{"formula": "Na₂AgP", "sg": "Cmcm", "xc": "HSEsol", "computed direct band gap [eV]": 1.23, "ρ_calc [g/cm3]": 3.62, "energy above the convex hull of competing phases [meV atom⁻¹]": -59}
{"formula": "Li₄Sn", "sg": "R3̄m", "xc": "DFT (PBEsol)", "formation energy [eV per atom]": -0.36}
{"formula": "CsTiF₄", "sg": "P4/mbm", "xc": "r2SCAN meta-GGA", "formation energy [eV per atom]": -3.52}
{"formula": "Al₂SiO₄F₂", "sg": "Cm", "xc": "r2SCAN meta-GGA", "volume [Å3/atom]": 9.7, "experiment": "Al2SiO4F2 (Pnma): volume = 9.55 Å³/atom (293 K, diffraction)"}
{"formula": "SrCoGe2O6", "sg": "P-31m", "case": "double counting: following, kelvin: 600", "xc": "PBEsol+DMFT at 600 K, paramagnetic", "computed energy gap of the paramagnetic state from dynamical mean-field theory [eV]": 3.8, "largest long-time local moment (z component, paramagnetic DMFT) [μB]": 2.9, "maximum DMFT instantaneous local moment √⟨m_z²⟩ [μB]": 2.88}
{"formula": "TiAg₂Au", "sg": "P4/nmm", "xc": "r2SCAN meta-GGA", "bulk modulus B_0 [GPa]": 124}
{"formula": "KZnP", "sg": "R3̄m", "xc": "r2SCAN+rVV10", "magnetic moment [μB per atom]": 0.00}
{"formula": "V5F12", "sg": "P2", "xc": "r2SCAN+U", "computed direct band gap [eV]": 0.29}